Calculated properties

* NiAg3 (P4/mmm, No. 123): hybrid DFT (HSE06) ΔEf 0.20 eV atom⁻¹
* Rb4SSe (P4/mmm, No. 123): hybrid DFT (HSE06) bulk modulus B0 16 GPa
* Fe4Pt5 (I4/mmm, No. 139): DFT (r2SCAN) (remark: doubtful: the cell is unstable against strain in DFT) C11 202.3 GPa, C12 266.8 GPa, C13 180.5 GPa, C33 254.9 GPa, C44 -570.5 GPa
* TiAg4Al (Cmmm, No. 65): TM electronic density of states near the Fermi level (within about 0.2 eV) 0.400 states/eV per atom
* Mg2ZrO4 (C2/m, No. 12): QSGW calculated minimum direct energy gap 7.408 eV
* KMgAgTe2 (I-4m2, No. 119): TASK calculated minimum direct energy gap 3.194 eV
* Bi4Sb2S3 (P-3m1, No. 164): DFT (LDA) calculated band gap Eg 0.35 eV
* Zr2N2Se (P63/mmc), at 4 GPa: DFT (r2SCAN) calculated minimum direct energy gap 1.886 eV
* BeAg2GeTe3Se (P1), +3% biaxial strain in the (001) plane: hybrid DFT (HSE06) cell length a 6.343 angstrom, cell parameter along the b axis 6.442 angstrom, lattice constant c 7.004 angstrom, density ρ 5.681 g/cm³, average nearest-neighbor distance 2.472 angstrom, shortest bond length from Ag to its first coordination sphere 2.739 angstrom
* HfNbAsP (P-6m2): DFT (LDA) electronic density of states near the Fermi level (within about 0.2 eV) 0.449 states/eV per atom
* ZnPbSSe (P-6m2, No. 187): r²SCAN+rVV10 ΔEf -0.59 eV atom⁻¹
* Al3P2As (P-4m2, No. 115): DFT-PBEsol static k value 10.8
* ScInNb2S8 (P2, No. 3): DFT (r2SCAN) ΔEf -1.12 eV atom⁻¹
* Fe2MnPd (Cmmm, No. 65): PET-OMat-S (machine-learned potential) (remark: not the ground state) bulk modulus B0 106 GPa
* YAg2In (Fm-3m, No. 225): hybrid DFT (HSE06) electronic density of states near the Fermi level (within about 0.2 eV) 0.280 states/eV per atom, Fermi velocity averaged over the Fermi surface 8.674 10⁵ m/s
* RuRh2Al3 (P4/mmm, No. 123): PET-OMAD-S (machine-learned potential) (remark: without LO-TO splitting) top zone-centre optical mode 378 cm-1
* HfZrV10 (C2/m, No. 12), -0.8% equibiaxial strain in (001): hybrid DFT (HSE06) electronic density of states near the Fermi level (within about 0.4 eV) 1.110 states/eV per atom, strain energy per atom 1.147 meV per atom, half-trace of the in-plane stress tensor (compression negative) -1.647 GPa
* rutile-type iridium(IV) oxide, under uniaxial strain of +2% in the [100] direction: hybrid DFT (HSE06) calculated band gap Eg 0.00 eV; vs experimental value: unstrained IrO2 (rutile, P42/mnm): band gap 0 eV (metallic, no gap)
* La8Se11S (Pm): DFT-PBEsol bulk modulus B0 67 GPa
* lucabindiite (KAs4O6Cl): DFT-PBEsol volume per atom 17.8 Å³ per atom; vs experimental value: volume 17.68 Å³/atom (diffraction)
* Ti4NiAg (Cmmm, No. 65): SevenNet-0 (machine-learned potential) lowest optical phonon frequency at Γ (imaginary shown as negative) 48.11 cm-1
* hexagonal magnesium boronitride, +1% equibiaxial strain in (11-20): hybrid DFT (HSE06) relative change in the (11-20) interplanar spacing -0.839 %
* HgMg3Te4 (Amm2, No. 38), uniaxially strained by +2% along [001], zero transverse strain: DFT (r2SCAN) (remark: doubtful) average high-frequency dielectric constant 6.392, long-wavelength refractive index n∞ averaged over polarisation directions 2.528
* InHS (P-1, No. 2): r²SCAN+D3(BJ) volume per atom 22.4 Å³ per atom